First-principles data

MnCoNi6 [P4/mmm], -3% uniaxial strain along [110] / PBEsol / cell volume per atom 10 Å^3/atom
Ga2AlBi3 [P6_3mc] / PET-OMat-S (machine-learned potential) / cell volume per atom 34 Å^3/atom
TiNbS4 [Cmmm] / PET-OMat-S (machine-learned potential) / cell volume per atom 20 Å^3/atom
Ba2PCl [R-3m] / r²SCAN / cell volume per atom 36 Å^3/atom; vs experiment: volume 35.15 Å³/atom (diffraction)
YScAlN3 [P3m1] / PBEsol / cell volume per atom 11 Å^3/atom
zinc-blende HfC [F-43m] / RPBE / cell volume per atom 16 Å^3/atom
CuAlCl4 [P2/m], +1.2% uniaxial strain along [100] / PET-OMat-S+D3(BJ) (machine-learned potential) / cell volume per atom 21 Å^3/atom; vs experiment: unstrained CuAlCl4 (Pna21): volume 25.06 Å³/atom (293 K, diffraction)
ordered Sn0.125Ge0.875 [Pmm2], +0.8% biaxial strain in the (001) plane / GFN1-xTB (tight binding) / cell volume per atom 25 Å^3/atom
YLuO3 [Pm-3m] / TPSS / cell volume per atom 14 Å^3/atom
CoAlO3 [R-3] / PBE / cell volume per atom 9 Å^3/atom
Pb4SnS3Se2 [I4mm], +0.5% uniaxial strain along [100] / PET-OMat-S (machine-learned potential) / cell volume per atom 28 Å^3/atom
GeSSe [Cc], -3% uniaxial strain along [001] / PET-OMAD-S (machine-learned potential) / cell volume per atom 25 Å^3/atom
SiO2 [C2] / PET-OMAD-S (machine-learned potential) / cell volume per atom 17 Å^3/atom; vs experiment: SiO2 (P3221): volume 12.56 Å³/atom (298 K, diffraction)
ordered Sn0.125Si0.375Ge0.5 [P-43m] / LDA / cell volume per atom 22 Å^3/atom
Ba2ZrPbO6 [P4/mmm], -1% biaxial strain in the (110) plane / vdW-DF-C09 / cell volume per atom 15 Å^3/atom
ordered GaSe0.25S0.75 [P3m1], -2.4% biaxial strain in the (0001) plane / PET-MAD-S 1.6+D3(BJ) (machine-learned potential) / cell volume per atom 21 Å^3/atom
CuAl2B6 [R-3m] / PBEsol / cell volume per atom 8 Å^3/atom
face-centered cubic Rh / PBE / cell volume per atom 14 Å^3/atom; vs experiment: volume 13.75 Å³/atom (diffraction)
Cs2FI [R-3m], at 4.5 GPa / PBEsol / cell volume per atom 32 Å^3/atom
K2BiSbO6 [R3], -3% biaxial strain in the (10-10) plane / PBEsol / cell volume per atom 16 Å^3/atom
Hf2ZrGeO8 [Amm2] / SevenNet-l3i5 (machine-learned potential) / cell volume per atom 11 Å^3/atom
ordered SnS1.25Se0.75 [Cm], +0.8% uniaxial strain along [100] / MACE-MPA-0 (machine-learned potential) / cell volume per atom 25 Å^3/atom
FeSbI [Pmn21] / SevenNet-0 (machine-learned potential) (remark: doubtful: it relaxed to a cell whose proportions differ from the given one's by over 8%) / cell volume per atom 23 Å^3/atom
In4Ga3AlN8 [P3m1] / GFN1-xTB (tight binding) / cell volume per atom 15 Å^3/atom